Computed values

Within GW (G0W0 from r2SCAN), cadmium lead zinc oxide (CdPb3Zn2O6) [Cmm2, #35] is found to have a calculated VBM–CBM gap of 1.59 eV.
Ba2CuFeO3S [P4/nmm, #129] (-3.6% biaxial strain in the (100) plane) was studied in DFT-LDA, where its calculated VBM–CBM gap equals 0.00 eV.
tantalum rhodium phosphide (Ta4Rh5P5) [I-4, #82] (at 4 GPa) was studied in PBE0, where its calculated VBM–CBM gap equals 2.31 eV.
CsRbBrI [P4/mmm, #123] (-3% uniaxial strain along [100]) was studied in DFT (PBEsol), where its calculated VBM–CBM gap equals 3.80 eV.
Within r2SCAN+rVV10, Au7Cu [Fmmm] is found to have a calculated VBM–CBM gap of 0.00 eV.
Within HSE06 hybrid DFT, magnesium nickel tin oxide (MgNiSn2O6) [R3, #146] (no spin) is found to have a calculated VBM–CBM gap of 0.00 eV.
C2H5Cl [P2_1/c, #14] (at 2 GPa) was studied in DFT-LDA, where its calculated VBM–CBM gap equals 5.08 eV.
the Fe-Pd-Au compound FePd3Au [Cmcm, #63] (on the lattice of FePd3Cu) was studied in r2SCAN+rVV10, where its calculated VBM–CBM gap equals 0.00 eV.
mercury nitride (HgN6) [P2_1/c, #14] was studied in TPSSh, where its calculated VBM–CBM gap equals 3.28 eV.
2H-ScCuO2 [P6_3/mmc, #194] (+3% shear strain between [11-20] and [1-100]) was studied in CAM-B3LYP, where its calculated VBM–CBM gap equals 6.83 eV. Experimentally, unstrained ScCuO2 (phase not stated) has an optical gap of 3.3 eV.
CSe2 [P4_2/mnm, #136] (at 2 GPa) was studied in r2SCAN+D3(BJ), where its calculated VBM–CBM gap equals 1.80 eV.
Within HSE06 hybrid DFT, hafnium tantalum niobium nitride (Hf3Ta2NbN6) [P3m1, #156] is found to have a calculated VBM–CBM gap of 0.00 eV.
MnAu6Zn [C2/m] was studied in LDA+SOC, where its calculated VBM–CBM gap equals 0.00 eV.
Within rSCAN, langasite-type Ca3Ga3Si2TaO14 is found to have a calculated VBM–CBM gap of 4.70 eV.
AlGaS2Te [Pmm2, #25] (+3% shear strain between [100] and [001]) was studied in HSE06 hybrid DFT, where its calculated VBM–CBM gap equals 3.19 eV.
Within DFT-LDA, cadmium beryllium sulfide (CdBe2S3) [Cc, #9] is found to have a calculated VBM–CBM gap of 2.87 eV.
the Ag-Cu compound AgCu2 [Cmcm, #63] (+4.5% shear strain between [100] and [010]) was studied in r2SCAN meta-GGA, where its calculated VBM–CBM gap equals 0.00 eV.
C16H4Br4N4 [P-1, #2] (+1.2% biaxial strain in the (100) plane) was studied in HSE06+D3, where its calculated VBM–CBM gap equals 2.32 eV.
Within DFT-LDA, Ti2Ni4AlGa [P4/mmm] (remark: doubtful: it relaxed to a cell whose proportions differ from the given one's by over 8%) is found to have a calculated VBM–CBM gap of 0.00 eV.
Within SCAN, the Hf-In compound Hf7In [Cmmm, #65] (at 3 GPa) is found to have a calculated VBM–CBM gap of 0.00 eV.
Within GW (G0W0 from HSE06), GaSiO3 [P-31m, #162] (+2.25% shear strain between [1-100] and [0001]) is found to have a calculated VBM–CBM gap of 6.83 eV.
epsilon-TeI4 (+2.4% biaxial strain in the (001) plane) was studied in r2SCAN+D4, where its calculated VBM–CBM gap equals 2.08 eV.
tungsten telluride (W5Te8) [C2/m, #12] (-1.5% uniaxial strain along [001]) was studied in optB88-vdW, where its calculated VBM–CBM gap equals 0.00 eV.
C12H11Cl3CoN6 [P-1, #2] was studied in r2SCAN+rVV10, where its calculated VBM–CBM gap equals 1.93 eV.
C5H5NTe3 [P-1, #2] was studied in HISS, where its calculated VBM–CBM gap equals 1.02 eV.
LaFeSi2 [Cmcm] was studied in HSE06 hybrid DFT, where its calculated VBM–CBM gap equals 0.00 eV.
Na2ZnSnSe4 [I-42m] was studied in LMBJ, where its calculated VBM–CBM gap equals 2.47 eV.
Within MGGAC, Al4SeS3 [P1, #1] (on the lattice of Ga4SeS3) is found to have a calculated VBM–CBM gap of 1.87 eV.
the Fe-Co-Pt-Rh compound FeCo4Pt6Rh [Pmm2, #25] was studied in HSEsol, where its calculated VBM–CBM gap equals 0.00 eV.
the Ca-Ti-Ir-Al compound CaTiIrAl [P-42m, #111] was studied in r2SCAN meta-GGA (remark: doubtful: the gap is so narrow that the bands may be crossed or inverted), where its calculated VBM–CBM gap equals 0.08 eV.
scheelite-type YVO4 [I4_1/a, #88] was studied in TASK, where its calculated VBM–CBM gap equals 3.62 eV. When YVO4 (zircon, I41/amd) is measured, the band gap is 3.8 eV (single crystal, optical absorption and reflectance).
lithium zinc arsenide (LiZn4As3) [R-3m, #166] was studied in SCAN+rVV10 (remark: doubtful: the gap is so narrow that the bands may be crossed or inverted), where its calculated VBM–CBM gap equals 0.12 eV.